Computed values

LaGe (Cmcm) by DFT-HSE06 -> transverse elastic wave velocity in the polycrystal 2.645 km s⁻¹, Θ_D (elastic) 291.0 K
Ge2 O5 Sc2 (P-3m1) by rev-vdW-DF2 (remark: without LO-TO splitting) -> maximum zone-center phonon frequency (no LO-TO splitting) 528 cm^-1
Cu5 Ir4 Ni1 (P3m1) by MACE-MPA-0 (machine-learned potential) -> bulk modulus B_0 217 GPa
As1 B6 N1 P4 (P3m1) by DFT-PBEsol -> Θ_D (elastic) 789.4 K
Al1 Fe2 Si1 (Fm-3m) by RPA@PBEsol (remark: doubtful: it includes the strain energy of another functional's geometry) -> formation energy from the elements -0.32 eV per atom
La1 Pt1 Ru1 Si2 (P4/nmm) by DFT-r2SCAN -> theoretical density 9.116 g cm⁻³, average nearest-neighbour interatomic distance 2.592 Å, lattice constant a 4.293 Å, c 9.709 Å, ⟨d⟩ from the Ru site to its 4 NNs 2.409 Å
Ag2 Al1 Te4 Zn1 (Fmm2) by r2SCAN+SOC (remark: doubtful: it includes the strain energy of another functional's geometry) -> relative energy vs. I-4 ordering -0.513 meV per atom
As1 Cu1 Pd1 Sb1 Sr1 (P4/nmm) by optB88-vdW (remark: doubtful) -> density of states within about 0.2 eV of the Fermi energy 0.408 states/eV per atom
wurtzite CdTe (P6_3mc) by optB88-vdW -> VRH shear modulus G 12.15 GPa, VRH-averaged elastic modulus E 32.86 GPa, C11 54.09 GPa, C12 30.94 GPa, C13 25.14 GPa; vs observed: CdTe (F-43m): shear modulus = 14.2 GPa; CdTe (zincblende, F-43m): Young's modulus = 37 GPa
C4H4Cl2 (P-1), pressurized to 1.5 GPa by evGW@r2SCAN -> calculated energy gap 5.53 eV
Ag1 In2 Mn1 Te4 (I-42m), -3% isotropic strain within the (001) plane by DFT (LDA) -> net spin moment 0.52 μ_B/atom
Co2 Ru1 Sc4 Zn1 (R-3m) by r2SCAN+rVV10 -> calculated energy gap 0.00 eV
wurtzite CdSe (P6_3mc), ε_[1-100] = +1.2%, uniaxial by OFR2 -> cell volume per atom 28.3 Å^3/atom; vs observed: unstrained CdSe (P63mc): volume = 28.05 Å³/atom (diffraction)
Cd1 Se3 Te2 Zn4 (Cm), +0.8% isotropic strain within the (001) plane by DFT-HSE06 -> longest Se–X distance (X = first-shell neighbor) 2.645 Å, out-of-plane strain normal to (001) -0.790 %
Mn1 Ni1 Si1 (P6_3/mmc) by SOGGA11 -> density of states within about 0.2 eV of the Fermi energy 0.643 states/eV per atom, spin polarization around the Fermi energy -5.36 %, largest single-site spin moment (m_max) 2.456 μB
Ag1 Ga2 Li1 Se4 (I-4) by DFT-HSE06 -> formation energy from the elements -0.81 eV per atom